{"compound": "tetragonal UAsS", "space_group": "#139", "observed": "UAsS (P4/nmm): saturation moment per atom = 0.39 μB (4.2 K, spontaneous moment from easy-axis magnetisation)", "method": "PBEsol+SOC", "remark": "doubtful", "magnetization M [μB/atom]": 0.5}
{"compound": "UCoGe", "space_group": "Pnma", "system": "(010) surface, 4.3 Å film", "method": "rVV10", "magnetization M [μB/atom]": 0.2}
{"compound": "hexagonal CrHf₂B₆(10-10)", "space_group": "#191", "system": "film thickness 13.8 Å", "method": "r²SCAN", "magnetization M [μB/atom]": 0.2}
{"compound": "Fe2Si", "space_group": "P-3m1", "method": "HSE", "magnetization M [μB/atom]": 1.5}
{"compound": "cubic Zn₂Pu", "space_group": "#227", "method": "GGA-PBEsol", "magnetization M [μB/atom]": 1.8}
{"compound": "cubic MoSe₂", "space_group": "#205", "method": "AM05", "magnetization M [μB/atom]": 0.6}
{"compound": "hexagonal Cu₄Mn₃Ge₂(10-10)", "space_group": "#189", "system": "film thickness 12.0 Å", "method": "HSE", "magnetization M [μB/atom]": 1.4}
{"compound": "monoclinic ZnPt₃Ti₂(100)", "space_group": "#12", "system": "film thickness 12.3 Å", "method": "HSE", "magnetization M [μB/atom]": 0.1}
{"compound": "tetragonal Co₂Cr₂V₃Nb", "space_group": "#107", "method": "GGA-PBEsol", "magnetization M [μB/atom]": 0.2}
{"compound": "tetragonal Fe₂La₃N₃P₂(100)", "space_group": "#139", "system": "film thickness 5.6 Å", "method": "GGA-PBEsol", "magnetization M [μB/atom]": 0.3}
{"compound": "cubic Al₄Ru₅Co₃Ta₄", "space_group": "#215", "method": "GGA-PBEsol", "magnetization M [μB/atom]": 0.2}
{"compound": "monoclinic Ni₂Co₆PtIr", "space_group": "#6", "method": "r2SCAN+rVV10", "magnetization M [μB/atom]": 1.4}
{"compound": "tetragonal ZnCoMn₂(110)", "space_group": "#99", "system": "film thickness 4.0 Å", "method": "HISS", "magnetization M [μB/atom]": 2.5}
{"compound": "LaFe2Si", "system": "(11-20) film, about 8 Å thick (on the ordered crystal's own axes)", "method": "GGA-PBEsol", "magnetization M [μB/atom]": 0.7}
{"compound": "Mn4GeS8", "space_group": "F-43m", "system": "(001) surface, 13.9 Å film", "method": "GGA-PBEsol", "magnetization M [μB/atom]": 0.3}
{"compound": "VInO₄", "system": "(001) surface slab, about 7 Å thick, with sulfur in place of the outermost oxygen", "method": "r²SCAN", "magnetization M [μB/atom]": 0.1}